First-principles data

| compound | symmetry | system | experimental value | functional | remark | result |
|---|---|---|---|---|---|---|
| wurtzite mercury(II) sulfide | - | - | HgS (P3221): bulk modulus 19.4 GPa (powder, high-pressure X-ray diffraction to 20 GPa) | Stillinger-Weber (force field) | - | bulk modulus K 69 GPa |
| TaFeIrNi | Pmmm, #47 | - | - | vdW-DF-C09 | - | net magnetization 0.40 μ_B/atom |
| Ba2Ag4InSi3 | P-4m2, #115 | - | - | HSE | - | formation energy per atom -0.17 eV per atom |
| Hg5Sn3 | P4/mmm, #123 | - | - | r2SCAN-L | doubtful | average DOS within approximately ±0.2 eV of the Fermi level 0.425 states/eV per atom |
| B20 iron monosilicide | - | -4.5% (110) biaxial strain, out-of-plane dimension fixed | - | GGA-PBEsol | - | ΔE vs. the undeformed cell 91.72 meV/atom; average in-plane stress (tensile positive) -34.04 GPa |
| TaMoSi | P-62m, #189 | - | - | r2SCAN+SOC | - | average DOS within approximately ±0.2 eV of the Fermi level 0.328 states/eV per atom |
| HfZr3O8 | P1, #1 | under biaxial strain of -0.75% in the (001) plane | - | r²SCAN | - | calculated energy band gap 4.46 eV |
| Ga4SiC4 | P6_3mc, #186 | - | - | LAK | doubtful: it includes the strain energy of another functional's geometry | formation energy per atom 0.33 eV per atom |
| FeTl2 | I4_1/amd, #141 | - | - | HSE | - | net magnetization 1.02 μ_B/atom |
| ZrPd2In | Fm-3m, #225 | - | - | HSE | - | atomic volume 17.8 A^3/atom |
| CoPd3 | P4/nmm | - | - | GGA-PBEsol | - | bulk modulus K 209 GPa |
| BaNiIrSi2 | I-4m2 | - | - | SCAN+rVV10 | - | atomic volume 19.6 A^3/atom |